Relaxed structures from a DFT study of Ir on Bi's site in SrBi2Ta2O9 (Cmc21)

They can include metastable forms and reference structures, such as a clean host or a free molecule. Learned potentials proposed many of the starting structures, and made any amorphous part.

A periodic cell (Bi15IrO72Sr8Ta16), relaxed in r2SCAN with forces of up to 0.12 eV/Å left:
112
Lattice="0 0 -11.1166 0 11.1055 -5.5583 12.5713 -2.7764 0" pbc="T T T"
O 10.475 8.386 -15.513
O 1.691 8.341 -15.413
O 6.238 8.524 -15.115
O 8.635 4.536 -14.101
O 3.941 7.366 -14.103
Ta 10.482 4.172 -14.013
O 0.029 6.667 -14.042
Ta 2.107 6.934 -13.998
Sr 0.011 9.729 -14.005
Bi 7.498 6.786 -13.525
Bi 4.967 9.568 -13.518
Bi 4.98 3.902 -13.437
O 10.425 8.24 -12.752
O 10.485 2.684 -12.744
O 2.234 5.421 -12.737
O 1.691 2.702 -12.632
O 10.886 5.492 -12.628
O 1.698 8.252 -12.614
O 6.279 5.426 -12.33
O 6.258 8.236 -12.349
O 6.206 2.586 -12.176
O 8.637 1.01 -11.355
O 0.044 4.399 -11.315
O 8.626 6.54 -11.319
O 3.952 9.32 -11.324
O 0.006 9.965 -11.325
Sr 12.561 -1.431 -11.21
Ta 10.477 1.362 -11.244
O 3.936 3.525 -11.202
Ta 2.088 4.114 -11.223
Sr 12.568 4.143 -11.211
Ta 10.482 6.929 -11.244
Ta 2.098 9.699 -11.24
Bi 7.442 -1.082 -10.774
Bi 7.601 4.417 -10.74
Bi 5.028 7.141 -10.743
Ir 5.106 1.95 -10.506
O 2.017 0.022 -9.966
O 10.474 2.828 -9.967
O 2.15 5.594 -9.967
O 10.472 8.392 -9.965
O 10.89 0.03 -9.859
O 10.884 5.588 -9.861
O 1.701 8.361 -9.854
O 1.632 2.799 -9.844
O 6.202 0.349 -9.669
O 6.3 8.448 -9.556
O 6.295 5.687 -9.548
O 6.364 2.977 -9.424
O 3.955 1.677 -8.805
O 8.612 -0.961 -8.552
O 8.638 4.548 -8.577
O 3.95 7.291 -8.556
Ta 10.439 -1.372 -8.461
O 0.013 1.14 -8.479
Ta 2.112 1.381 -8.488
Ta 10.481 4.164 -8.455
O 0.005 6.666 -8.546
Ta 2.1 6.934 -8.461
Sr 0.002 4.144 -8.417
Sr 12.567 6.934 -8.438
Bi 7.489 1.277 -8.013
Bi 7.539 6.822 -7.964
Bi 5.007 9.542 -7.992
Bi 5.028 4.095 -7.896
O 2.17 -0.108 -7.205
O 10.456 2.683 -7.185
O 2.119 5.454 -7.19
O 10.434 8.237 -7.191
O 10.859 -0.062 -7.064
O 1.805 2.692 -7.072
O 10.877 5.477 -7.072
O 1.685 8.246 -7.075
O 6.261 -0.079 -6.829
O 6.289 5.474 -6.78
O 6.264 8.214 -6.785
O 6.272 2.703 -6.736
O 0.026 4.375 -5.771
O 8.631 6.515 -5.768
O 12.553 7.149 -5.781
O 3.931 9.301 -5.791
O 8.624 1.001 -5.705
Sr 0.015 1.385 -5.681
Ta 10.459 1.362 -5.674
O 3.977 3.834 -5.742
Ta 2.108 4.146 -5.668
Sr 0.003 6.907 -5.653
Ta 10.475 6.919 -5.68
Ta 2.089 9.679 -5.681
Bi 7.537 -1.156 -5.217
Bi 5.008 1.598 -5.166
Bi 5.004 7.17 -5.177
Bi 7.534 4.376 -5.144
O 2.116 0.062 -4.411
O 10.501 2.841 -4.401
O 2.112 5.611 -4.391
O 10.91 0.035 -4.296
O 1.708 2.805 -4.299
O 10.894 5.58 -4.29
O 6.259 0.131 -4.041
O 6.274 5.704 -3.995
O 6.266 2.898 -3.91
O 8.641 -0.978 -3.043
O 0.008 1.122 -2.97
O 3.939 1.762 -3.001
Ta 10.471 -1.377 -2.907
Ta 2.086 1.377 -2.892
Sr 0.01 4.155 -2.886
Bi 7.48 1.226 -2.386
O 2.112 -0.113 -1.639
O 10.895 -0.067 -1.511
O 6.284 -0.182 -1.328

A periodic cell (Bi15IrO72Sr8Ta16, charge +2, atomic moments summing to 1.8 μB), relaxed in r2SCAN with forces of up to 0.49 eV/Å left:
112
Lattice="0 0 -11.1166 0 11.1055 -5.5583 12.5713 -2.7764 0" pbc="T T T"
O 10.474 8.38 -15.497
O 1.7 8.337 -15.417
O 6.221 8.542 -15.12
O 8.627 4.548 -14.094
O 3.942 7.367 -14.093
Ta 10.476 4.171 -14.01
O 0.028 6.661 -14.035
Ta 2.093 6.927 -13.993
Sr 0.004 9.721 -14.018
Bi 5.016 3.895 -13.469
Bi 7.504 6.773 -13.52
Bi 4.901 9.489 -13.464
O 10.485 2.691 -12.728
O 2.265 5.414 -12.733
O 10.424 8.271 -12.74
O 1.702 2.707 -12.638
O 10.872 5.505 -12.638
O 1.692 8.257 -12.621
O 6.291 5.396 -12.324
O 6.25 8.211 -12.324
O 6.199 2.553 -12.123
O 8.616 0.972 -11.366
O 0.071 4.415 -11.312
O 8.618 6.55 -11.328
Ta 10.486 6.945 -11.254
O 3.948 9.301 -11.33
O 0.004 9.969 -11.332
Sr 12.553 -1.444 -11.229
Ta 10.43 1.353 -11.249
O 3.937 3.371 -11.158
Ta 2.013 4.117 -11.225
Sr 12.548 4.161 -11.22
Ta 2.087 9.698 -11.24
Bi 7.405 -1.181 -10.866
Bi 7.664 4.476 -10.75
Bi 5.011 7.1 -10.707
Ir 5.122 1.958 -10.504
O 2.034 0.023 -9.97
O 10.464 2.814 -9.963
O 2.202 5.574 -9.969
O 10.903 0.024 -9.874
O 6.105 0.445 -9.855
O 10.874 5.589 -9.876
O 1.713 8.356 -9.861
O 10.454 8.386 -9.947
O 1.62 2.796 -9.845
O 6.282 3.042 -9.478
O 6.321 5.689 -9.542
O 6.291 8.436 -9.549
O 3.952 1.76 -8.871
O 8.596 -0.917 -8.551
O 8.633 4.549 -8.569
O 0.018 6.671 -8.571
Ta 10.414 -1.355 -8.474
O 0.039 1.135 -8.474
Ta 2.065 1.378 -8.492
Ta 10.483 4.174 -8.467
Ta 2.092 6.934 -8.459
O 3.959 7.275 -8.543
Sr 12.563 1.38 -8.425
Sr 12.567 6.938 -8.443
Bi 7.558 6.804 -7.951
Bi 4.956 9.513 -7.994
Bi 7.548 1.246 -7.861
Bi 4.987 4.132 -7.794
O 2.208 -0.101 -7.212
O 10.489 2.706 -7.187
O 2.113 5.447 -7.191
O 10.416 8.257 -7.169
O 10.877 -0.051 -7.09
O 1.82 2.696 -7.074
O 10.872 5.494 -7.086
O 1.688 8.245 -7.081
O 6.245 -0.11 -6.844
O 6.284 8.238 -6.764
O 6.265 2.708 -6.722
O 6.281 5.503 -6.744
O 8.613 1.044 -5.877
O 0.006 4.373 -5.766
O 12.549 7.143 -5.772
O 3.931 9.3 -5.808
Sr 0 1.388 -5.681
Ta 10.487 1.373 -5.692
O 3.98 3.853 -5.715
Ta 2.099 4.147 -5.661
O 8.623 6.514 -5.741
Sr -0.001 6.918 -5.66
Ta 10.476 6.914 -5.674
Ta 2.086 9.676 -5.681
Bi 7.503 -1.246 -5.228
Bi 4.978 7.166 -5.17
Bi 4.994 1.579 -5.142
Bi 7.547 4.391 -5.121
O 2.105 0.061 -4.416
O 10.472 2.824 -4.393
O 2.1 5.609 -4.389
O 10.849 0.035 -4.318
O 1.699 2.803 -4.306
O 10.89 5.564 -4.296
O 6.276 0.117 -4.07
O 6.233 5.68 -3.96
O 6.274 2.881 -3.885
O 12.559 -1.633 -2.974
O 8.622 -0.955 -3.009
O 3.937 1.754 -3.014
Ta 10.465 -1.379 -2.901
Ta 2.083 1.375 -2.896
Sr 12.561 1.369 -2.901
Bi 7.506 1.153 -2.423
O 2.091 -0.11 -1.644
O 10.898 -0.047 -1.52
O 6.264 -0.202 -1.361

A periodic cell (Bi15IrO72Sr8Ta16, charge +4), relaxed in r2SCAN with forces of up to 0.14 eV/Å left:
112
Lattice="0 0 -11.1166 0 11.1055 -5.5583 12.5713 -2.7764 0" pbc="T T T"
Bi 7.732 9.262 -16.577
O 10.561 8.426 -15.484
O 1.698 8.364 -15.408
O 6.296 8.466 -15.19
O 3.966 7.375 -14.108
Ta 10.473 4.175 -13.972
O 8.622 4.544 -14.023
O 0.03 6.697 -14.041
Ta 2.083 6.968 -13.993
Sr 0.001 9.739 -14.011
Bi 5.028 4.018 -13.62
Bi 7.557 6.726 -13.512
Bi 4.951 9.442 -13.418
O 10.47 2.701 -12.714
O 2.231 5.472 -12.72
O 10.439 8.276 -12.726
O 1.746 2.744 -12.629
O 10.894 5.522 -12.623
O 1.708 8.303 -12.627
O 6.299 5.385 -12.334
O 6.281 8.171 -12.304
O 6.065 2.596 -12.182
O 3.975 9.293 -11.358
O 8.6 0.997 -11.315
O 0.038 4.46 -11.326
O 8.638 6.479 -11.309
O 0.021 9.989 -11.317
Sr 12.562 -1.432 -11.229
Ta 10.405 1.356 -11.22
O 3.958 3.607 -11.167
Ta 1.921 4.186 -11.225
Sr 12.562 4.211 -11.202
Ta 10.516 6.962 -11.238
Ta 2.11 9.724 -11.232
O 4.85 0.48 -10.93
Bi 7.714 4.446 -10.799
Bi 5.017 7.052 -10.71
Ir 4.958 2.152 -10.618
O 10.48 2.845 -9.958
O 2.112 0.042 -9.946
O 1.615 2.824 -9.873
O 2.138 5.617 -9.947
O 1.73 8.383 -9.854
O 10.444 8.408 -9.938
O 10.923 0.055 -9.845
O 10.891 5.62 -9.85
O 6.31 5.58 -9.568
O 6.279 2.82 -9.548
O 6.311 8.351 -9.522
O 3.959 1.955 -8.888
O 8.596 -0.993 -8.571
O 8.626 4.533 -8.637
Ta 10.415 -1.339 -8.458
Ta 2.053 1.405 -8.482
O 12.562 3.941 -8.509
Ta 10.496 4.174 -8.466
O 3.971 7.306 -8.522
O 0.091 1.165 -8.447
Sr 0.004 4.186 -8.403
Ta 2.104 6.969 -8.438
Sr 0.008 9.736 -8.429
Bi 7.581 6.686 -8.044
Bi 4.982 9.472 -7.937
Bi 7.691 1.201 -7.722
Bi 5.03 4.049 -7.726
O 2.257 -0.049 -7.188
O 10.437 2.709 -7.18
O 2.125 5.489 -7.168
O 10.517 8.304 -7.153
O 10.871 -0.034 -7.077
O 1.845 2.745 -7.075
O 10.764 5.525 -7.051
O 1.67 8.284 -7.084
O 6.298 -0.13 -6.8
O 6.31 8.127 -6.79
O 6.375 2.699 -6.668
O 6.361 5.449 -6.724
O 8.635 1.031 -5.804
O 0.01 4.404 -5.763
O 3.918 9.153 -5.831
Sr 0.033 1.409 -5.673
Ta 10.547 1.4 -5.659
O 4.019 3.881 -5.712
Ta 2.13 4.171 -5.655
O 8.585 6.924 -5.682
Ta 10.504 6.935 -5.654
Ta 2.109 9.693 -5.674
O 0.002 9.924 -5.743
Sr -0.001 6.961 -5.648
Bi 7.52 -1.295 -5.145
Bi 5.038 1.494 -5.083
Bi 7.554 4.291 -5.095
Bi 4.946 7.089 -5.147
O 2.136 0.077 -4.4
O 10.485 2.85 -4.38
O 2.123 5.632 -4.381
O 10.878 0.056 -4.299
O 1.723 2.835 -4.303
O 10.83 5.592 -4.285
O 6.275 0.05 -3.981
O 6.31 2.886 -3.918
O 6.246 5.613 -3.934
O 0.021 1.179 -2.976
O 3.968 1.772 -3.042
Ta 10.52 -1.364 -2.886
O 8.645 -0.949 -2.945
Ta 2.116 1.4 -2.886
Sr 0.008 4.178 -2.897
Bi 7.556 1.037 -2.265
O 2.122 -0.079 -1.619
O 10.906 -0.014 -1.503
O 6.426 -0.384 -1.171

A periodic cell (Bi15IrO72Sr8Ta16, charge +4, atomic moments summing to 1.8 μB), relaxed in r2SCAN with forces of up to 0.12 eV/Å left:
112
Lattice="0 0 -11.1166 0 11.1055 -5.5583 12.5713 -2.7764 0" pbc="T T T"
Bi 7.723 9.272 -16.586
O 10.559 8.422 -15.485
O 1.699 8.36 -15.409
O 6.295 8.464 -15.182
O 3.964 7.37 -14.101
Ta 10.475 4.175 -13.972
O 8.624 4.554 -14.031
O 0.027 6.697 -14.04
Ta 2.081 6.969 -13.994
Sr 0.004 9.74 -14.016
Bi 5.058 4.03 -13.623
Bi 7.551 6.742 -13.52
Bi 4.952 9.448 -13.424
O 10.463 2.698 -12.716
O 2.219 5.468 -12.723
O 10.435 8.271 -12.728
O 1.724 2.742 -12.63
O 10.896 5.519 -12.622
O 1.708 8.303 -12.627
O 6.308 5.39 -12.338
O 6.281 8.175 -12.304
O 6.046 2.565 -12.201
O 3.979 9.292 -11.355
O 8.596 0.986 -11.311
O 0.025 4.461 -11.324
O 8.643 6.476 -11.302
O 0.023 9.989 -11.321
Sr 12.558 -1.439 -11.228
Ta 10.399 1.355 -11.22
O 3.933 3.592 -11.196
Ta 1.903 4.188 -11.229
Sr 12.564 4.212 -11.203
Ta 10.533 6.962 -11.239
Ta 2.117 9.724 -11.231
O 4.781 0.513 -10.868
Bi 7.731 4.483 -10.793
Bi 5.013 7.066 -10.695
Ir 4.987 2.216 -10.592
O 10.472 2.845 -9.963
O 2.13 5.615 -9.951
O 2.065 0.036 -9.942
O 1.61 2.824 -9.871
O 10.899 5.619 -9.853
O 1.731 8.382 -9.855
O 10.455 8.407 -9.944
O 10.92 0.053 -9.845
O 6.36 2.755 -9.55
O 6.31 5.582 -9.567
O 6.314 8.358 -9.511
O 3.93 1.969 -8.906
O 8.633 4.548 -8.657
O 8.597 -0.988 -8.554
Ta 10.416 -1.34 -8.456
Ta 2.049 1.402 -8.483
O 12.557 3.938 -8.512
Ta 10.504 4.171 -8.465
O 3.973 7.292 -8.524
O 0.081 1.169 -8.435
Sr 0.001 4.183 -8.401
Ta 2.111 6.968 -8.439
Sr 0.013 9.733 -8.426
Bi 7.579 6.69 -8.033
Bi 5.006 9.497 -7.913
Bi 7.703 1.191 -7.721
Bi 5.027 4.069 -7.695
O 2.261 -0.049 -7.189
O 10.428 2.706 -7.184
O 2.122 5.485 -7.174
O 10.508 8.301 -7.155
O 10.867 -0.033 -7.074
O 1.835 2.743 -7.07
O 10.764 5.518 -7.053
O 1.676 8.28 -7.083
O 6.294 -0.127 -6.806
O 6.304 8.107 -6.773
O 6.368 2.694 -6.677
O 6.365 5.447 -6.712
O 8.634 1.027 -5.792
O 0.008 4.411 -5.767
O 3.921 9.157 -5.816
O -0.001 9.914 -5.757
Sr 0.034 1.409 -5.674
Ta 10.543 1.399 -5.656
O 4.014 3.894 -5.712
Ta 2.116 4.172 -5.656
O 8.588 6.882 -5.689
Ta 10.502 6.931 -5.655
Ta 2.11 9.697 -5.674
Sr 0 6.964 -5.648
Bi 7.52 -1.294 -5.143
Bi 5.041 1.492 -5.086
Bi 7.572 4.296 -5.092
Bi 4.941 7.099 -5.145
O 2.137 0.078 -4.401
O 10.482 2.853 -4.382
O 2.118 5.633 -4.382
O 10.892 0.059 -4.3
O 1.717 2.837 -4.303
O 10.837 5.591 -4.284
O 6.272 0.054 -3.983
O 6.31 2.893 -3.924
O 6.243 5.61 -3.93
O 3.962 1.79 -3.053
O 8.66 -0.951 -2.986
O 0.022 1.171 -2.979
Ta 10.527 -1.366 -2.889
Ta 2.116 1.403 -2.885
Sr 0.003 4.18 -2.898
Bi 7.568 1.028 -2.271
O 2.127 -0.08 -1.621
O 10.902 -0.017 -1.504
O 6.49 -0.437 -1.206

A periodic cell (Bi15IrO72Sr8Ta16, charge -2), relaxed in r2SCAN with forces of up to 0.22 eV/Å left:
112
Lattice="0 0 -11.1166 0 11.1055 -5.5583 12.5713 -2.7764 0" pbc="T T T"
O 10.46 8.401 -15.514
O 1.706 8.386 -15.409
O 6.236 8.474 -15.106
O 12.556 3.967 -14.128
O 8.613 4.555 -14.087
O 3.93 7.272 -14.113
Ta 10.46 4.204 -14.023
Ta 2.09 6.958 -14.019
Sr 0.001 9.743 -13.998
Bi 7.507 6.759 -13.566
Bi 5.003 3.926 -13.452
Bi 4.998 9.587 -13.541
O 10.555 2.739 -12.737
O 2.023 5.495 -12.736
O 10.413 8.268 -12.735
O 1.73 2.74 -12.614
O 10.873 5.528 -12.633
O 1.688 8.281 -12.622
O 6.399 2.676 -12.37
O 6.278 5.453 -12.349
O 6.292 8.233 -12.337
O 8.799 0.887 -11.628
O 3.982 4.018 -11.382
Ta 10.547 1.38 -11.262
O 0.022 4.4 -11.263
O 8.613 6.542 -11.31
O 12.542 7.182 -11.29
Sr 0.042 1.38 -11.183
Ta 2.144 4.166 -11.224
Sr 12.564 4.156 -11.225
Ta 10.454 6.933 -11.228
O 3.913 9.314 -11.235
Ta 2.084 9.701 -11.22
Ir 6.07 1.322 -10.872
Bi 5.014 7.097 -10.784
Bi 7.462 -0.99 -10.719
Bi 7.537 4.326 -10.735
O 10.394 2.837 -9.959
O 10.463 8.403 -9.951
O 10.885 0.05 -9.856
O 2.112 0.064 -9.907
O 2.071 5.631 -9.945
O 10.862 5.588 -9.852
O 1.793 2.823 -9.82
O 1.634 8.367 -9.838
O 6.245 5.632 -9.58
O 6.274 8.404 -9.566
O 6.343 2.809 -9.483
O 6.037 0.102 -9.187
O 8.62 -0.961 -8.617
O 3.918 7.309 -8.581
O 12.539 -1.615 -8.516
Ta 10.468 -1.366 -8.462
O 12.529 3.901 -8.51
Ta 10.45 4.172 -8.454
O 8.61 4.576 -8.543
Ta 2.142 1.414 -8.418
Sr 12.566 1.392 -8.433
Sr 12.552 6.949 -8.425
Ta 2.083 6.965 -8.447
O 3.909 1.806 -8.112
Bi 4.962 3.881 -8.058
Bi 7.473 1.241 -7.952
Bi 7.473 6.781 -7.979
Bi 4.99 9.588 -8.015
O 2.049 -0.091 -7.159
O 10.399 2.698 -7.175
O 2.088 5.479 -7.178
O 10.472 8.263 -7.186
O 10.835 -0.041 -7.061
O 1.583 2.74 -7.051
O 10.863 5.504 -7.067
O 1.68 8.285 -7.065
O 6.225 5.462 -6.794
O 6.254 8.278 -6.811
O 6.255 -0.127 -6.685
O 6.28 2.717 -6.743
O 3.901 3.747 -5.781
O 8.611 6.58 -5.796
O 3.931 9.313 -5.802
Sr 12.548 -1.409 -5.659
O 8.608 0.988 -5.658
Ta 10.446 1.384 -5.666
O 12.534 1.671 -5.737
Ta 2.071 4.145 -5.684
Sr 12.563 4.178 -5.652
Ta 10.447 6.946 -5.687
Ta 2.109 9.736 -5.662
O 0.001 9.969 -5.74
Bi 7.523 -1.258 -5.228
Bi 4.982 1.555 -5.22
Bi 7.474 4.347 -5.244
Bi 5.022 7.158 -5.214
O 2.108 0.065 -4.389
O 10.431 2.86 -4.39
O 2.079 5.613 -4.393
O 10.907 0.052 -4.289
O 1.658 2.824 -4.289
O 10.853 5.618 -4.298
O 6.257 0.044 -4.027
O 6.294 2.843 -4.036
O 6.267 5.676 -4.024
O 3.927 1.773 -3.062
O 8.654 -0.976 -2.99
O 0.024 1.112 -2.989
Ta 10.492 -1.35 -2.892
Ta 2.085 1.405 -2.895
Sr 0.026 4.216 -2.894
Bi 7.589 1.24 -2.614
O 2.102 -0.067 -1.612
O 11.03 -0.063 -1.537
O 6.204 0.034 -1.406

A periodic cell (Bi15IrO72Sr8Ta16, charge -1, atomic moments summing to 0.9 μB), relaxed in r2SCAN with forces of up to 0.15 eV/Å left:
112
Lattice="0 0 -11.1166 0 11.1055 -5.5583 12.5713 -2.7764 0" pbc="T T T"
O 10.449 8.424 -15.534
O 1.687 8.392 -15.409
O 6.288 8.398 -15.113
O 12.544 3.952 -14.134
O 8.607 4.564 -14.074
O 3.926 7.328 -14.086
Ta 10.454 4.198 -14.011
Ta 2.072 6.969 -14.017
Sr 12.565 6.977 -13.997
Bi 7.536 6.736 -13.55
Bi 4.991 3.999 -13.492
Bi 5.008 9.538 -13.53
O 10.501 2.707 -12.748
O 2.001 5.506 -12.743
O 10.441 8.243 -12.748
O 1.732 2.741 -12.612
O 10.875 5.51 -12.619
O 1.656 8.286 -12.626
O 6.317 2.677 -12.421
O 6.263 5.477 -12.338
O 6.284 8.235 -12.332
O 8.713 0.877 -11.47
O 3.972 4.077 -11.412
O 3.92 9.343 -11.379
O 0 4.389 -11.259
O 8.614 6.539 -11.3
O 12.548 7.19 -11.279
Sr 0.034 1.402 -11.177
Ta 10.497 1.376 -11.241
Sr 12.566 4.146 -11.213
Ta 2.137 4.178 -11.225
Ta 10.463 6.935 -11.225
Ta 2.073 9.714 -11.233
Ir 5.903 1.425 -10.925
Bi 5.015 7.094 -10.771
Bi 7.589 -1.29 -10.723
Bi 7.553 4.367 -10.702
O 10.392 2.859 -9.972
O 10.449 8.419 -9.967
O 2.118 0.069 -9.916
O 2.068 5.645 -9.942
O 10.867 0.064 -9.833
O 1.815 2.832 -9.82
O 10.872 5.602 -9.844
O 1.674 8.378 -9.845
O 6.247 5.659 -9.567
O 6.256 8.426 -9.557
O 6.297 0.065 -9.543
O 6.315 2.86 -9.495
O 8.619 -1.034 -8.592
O 8.61 4.591 -8.571
O 12.542 -1.605 -8.532
O 12.529 3.915 -8.514
Ta 10.464 4.179 -8.455
O 3.927 7.338 -8.536
Ta 10.485 -1.368 -8.448
Ta 2.163 1.419 -8.425
Sr 0.003 4.168 -8.437
Ta 2.089 6.971 -8.439
Sr 12.56 6.958 -8.425
O 3.946 1.769 -8.135
Bi 4.976 3.877 -8.056
Bi 7.5 6.77 -7.964
Bi 7.541 1.227 -7.946
Bi 4.978 9.566 -7.95
O 2.027 -0.082 -7.173
O 10.4 2.693 -7.195
O 2.09 5.483 -7.175
O 10.462 8.251 -7.203
O 10.838 -0.048 -7.052
O 1.612 2.743 -7.054
O 10.847 5.501 -7.058
O 1.662 8.29 -7.065
O 6.275 -0.112 -6.782
O 6.317 2.714 -6.761
O 6.235 5.463 -6.778
O 6.269 8.257 -6.772
O 8.601 6.626 -5.787
O 3.921 9.284 -5.8
Sr 12.555 -1.397 -5.656
O 8.599 1.007 -5.741
Ta 10.451 1.393 -5.664
O 12.529 1.67 -5.736
O 3.909 3.744 -5.75
Ta 2.077 4.15 -5.677
Ta 10.453 6.949 -5.68
O 12.566 7.205 -5.742
Ta 2.099 9.738 -5.662
Sr 12.556 4.181 -5.647
Bi 7.504 -1.248 -5.208
Bi 4.989 1.588 -5.211
Bi 7.49 4.315 -5.235
Bi 5.015 7.093 -5.211
O 2.118 0.071 -4.397
O 10.407 2.872 -4.404
O 2.101 5.629 -4.397
O 10.871 0.065 -4.282
O 1.648 2.834 -4.285
O 10.839 5.626 -4.288
O 6.256 0.071 -3.999
O 6.303 2.86 -4.033
O 6.266 5.648 -4.007
O 3.925 1.795 -3.081
O 8.629 -0.989 -2.975
O 0.011 1.133 -2.984
Ta 10.481 -1.357 -2.89
Ta 2.09 1.414 -2.893
Sr 0.006 4.203 -2.869
Bi 7.584 1.188 -2.534
O 2.11 -0.069 -1.622
O 10.96 -0.064 -1.518
O 6.259 -0.06 -1.22

A periodic cell (Bi15IrO72Sr8Ta16, charge +1, atomic moments summing to 0.9 μB), relaxed in r2SCAN with forces of up to 0.13 eV/Å left:
112
Lattice="0 0 -11.1166 0 11.1055 -5.5583 12.5713 -2.7764 0" pbc="T T T"
O 10.486 8.386 -15.508
O 1.694 8.336 -15.417
O 6.231 8.536 -15.116
O 8.635 4.543 -14.099
O 3.942 7.377 -14.097
Ta 10.483 4.171 -14.011
O 0.034 6.667 -14.034
Ta 2.101 6.931 -13.994
Sr 0.009 9.723 -14.012
Bi 7.503 6.772 -13.517
Bi 4.936 9.524 -13.48
Bi 5.001 3.897 -13.443
O 10.42 8.252 -12.751
O 10.489 2.685 -12.739
O 2.26 5.418 -12.734
O 1.69 2.703 -12.637
O 10.883 5.498 -12.631
O 1.698 8.257 -12.617
O 6.288 5.407 -12.319
O 6.255 8.22 -12.336
O 6.201 2.569 -12.123
O 8.643 0.979 -11.376
O 0.062 4.405 -11.319
O 8.624 6.535 -11.319
O 3.953 9.31 -11.332
O 0.009 9.972 -11.331
Sr 12.559 -1.439 -11.222
Ta 10.468 1.357 -11.247
O 3.929 3.459 -11.165
Ta 2.069 4.111 -11.223
Sr 12.565 4.147 -11.213
Ta 10.483 6.935 -11.249
Ta 2.093 9.7 -11.239
Bi 7.423 -1.126 -10.809
Bi 7.627 4.432 -10.729
Bi 5.024 7.122 -10.718
Ir 5.133 1.936 -10.514
O 2.009 0.016 -9.97
O 10.471 2.82 -9.965
O 2.163 5.589 -9.966
O 10.458 8.393 -9.961
O 10.906 0.026 -9.863
O 10.881 5.589 -9.867
O 1.708 8.362 -9.857
O 6.22 0.438 -9.755
O 1.619 2.798 -9.846
O 6.311 5.693 -9.533
O 6.303 8.447 -9.549
O 6.334 2.998 -9.418
O 3.947 1.713 -8.902
O 8.602 -0.949 -8.572
O 8.636 4.547 -8.571
Ta 10.419 -1.363 -8.47
O 0.036 1.138 -8.467
Ta 2.077 1.376 -8.495
Ta 10.484 4.166 -8.458
O 0.009 6.67 -8.548
Ta 2.101 6.932 -8.461
O 3.958 7.286 -8.547
Sr 0 4.151 -8.418
Sr 12.567 6.931 -8.439
Bi 7.51 1.291 -7.963
Bi 7.551 6.826 -7.952
Bi 4.984 9.533 -7.999
Bi 5.011 4.124 -7.857
O 2.204 -0.104 -7.212
O 10.46 2.688 -7.185
O 2.127 5.453 -7.188
O 10.415 8.246 -7.185
O 10.858 -0.06 -7.075
O 1.832 2.693 -7.078
O 10.868 5.482 -7.075
O 1.688 8.245 -7.079
O 6.263 -0.084 -6.848
O 6.287 5.495 -6.762
O 6.275 8.235 -6.773
O 6.269 2.714 -6.725
O 0.027 4.37 -5.777
O 12.548 7.144 -5.787
O 3.933 9.305 -5.795
O 8.619 1.009 -5.741
Sr 0.012 1.391 -5.683
Ta 10.465 1.364 -5.679
O 3.983 3.842 -5.722
Ta 2.107 4.147 -5.664
O 8.626 6.519 -5.746
Sr 0.002 6.909 -5.657
Ta 10.477 6.917 -5.677
Ta 2.088 9.674 -5.684
Bi 7.532 -1.175 -5.232
Bi 4.998 1.602 -5.153
Bi 4.991 7.175 -5.17
Bi 7.538 4.392 -5.127
O 2.117 0.063 -4.415
O 10.501 2.836 -4.397
O 2.111 5.608 -4.386
O 10.901 0.034 -4.305
O 1.706 2.801 -4.303
O 10.895 5.575 -4.292
O 6.268 0.126 -4.054
O 6.248 5.692 -3.97
O 6.269 2.893 -3.889
O 12.569 -1.654 -2.971
O 8.638 -0.934 -3.03
O 3.94 1.762 -3
Ta 10.477 -1.376 -2.906
Ta 2.086 1.376 -2.893
Sr 0.008 4.155 -2.892
Bi 7.508 1.175 -2.412
O 2.106 -0.112 -1.642
O 10.907 -0.061 -1.517
O 6.268 -0.181 -1.34
